First-principles data

| Crystal | Symmetry | Case | Theory | Result | experiment |
|---|---|---|---|---|---|
| AlB2-type ScB2 | P6/mmm, no. 191 | - | LAK | average volume per atom 10.2 Å^3/atom | volume = 10.08 Å³/atom (diffraction) |
| filled skutterudite CeOs4P12 | - | - | r2SCAN0 | average volume per atom 15.3 Å^3/atom | - |
| Ba3Zr2S7 | P42/mnm | - | r2SCAN+rVV10 | average volume per atom 26.6 Å^3/atom | volume = 26.32 Å³/atom (153 K, diffraction) |
| wurtz-stannite AgCd2GaS4 | - | geometry optimized with r2SCAN | G₀W₀@PBE | calculated bandgap 2.13 eV | band gap = 2.15 eV (300 K) |
| A15 Nb3Sn | Pm-3n, no. 223 | - | PBE | bulk modulus B 164 GPa | bulk modulus = 160 GPa (300 K) |
| MgNi3C (magnesium nickel carbide) | Pm-3m, no. 221 | - | optB86b-vdW | ΔEf -0.15 eV per atom | - |
| V2CAs MAX phase | - | - | r2SCAN+rVV10 | longitudinal sound speed 7.70 km/s; shear wave velocity 4.45 km/s; Debye characteristic temperature 644 K | Debye temperature = 444 K (211 MAX phase, calorimetric) |
| Be2SiO4 | R-3, no. 148 | - | r2SCAN+rVV10 | bulk modulus B 193 GPa | bulk modulus = 212.8 GPa (phenacite, single crystal, 298 K, adiabatic) |
| rock-salt LiCl | Fm-3m | - | MS2 | zone-centre transverse optical phonon frequency 201 1/cm | zone-centre TO phonon = 191.1 cm⁻¹ |
| marcasite FeTe2 | Pnnm, no. 58 | - | PBEsol | lattice constant a 5.171 angstrom; lattice parameter b 6.161 angstrom; unit-cell parameter c 3.835 angstrom | a = 5.26 Å (ε, oP6, on the paper's own axes) |
| CrB-type NbB | - | - | revTPSS | longitudinal sound speed 8.62 km/s; shear wave velocity 5.32 km/s; Debye characteristic temperature 777 K | Debye temperature = 566 K (calorimetric, traces of Nb3B2, low-temperature specific heat) |
| rock-salt MgO | - | - | HSEsol | highest zone-center phonon frequency with LO-TO splitting 732 1/cm; wavenumber of the LO mode at the zone centre 732 1/cm | zone-centre LO phonon = 720 cm⁻¹ (B1 (rock-salt), approximate, IR reflectance) |
| Cr2GeC MAX phase | - | - | PBE+D3 | average volume per atom 10.9 Å^3/atom | - |
| YAB (YAl3(BO3)4) | - | - | r2SCAN+D3 | ΔEf -3.11 eV per atom | - |
| CaTaO2N | Pmc21, no. 26 | geometry optimized with r2SCAN | PBE0 | calculated bandgap 3.39 eV | CaTaO2N (orthorhombic perovskite, Pnma): band gap = 2.4 eV (powder, diffuse reflectance) |
| Bi6Cu3S10I | Pnma | - | r2SCAN+rVV10 | calculated smallest direct gap 0.78 eV | - |